First-principles data

DFT-PBE run on Y2Pd2Pb (P4/mbm) finished: cell volume per atom = 23 Å^3/atom [experiment: volume 21.95 Å³/atom (diffraction)]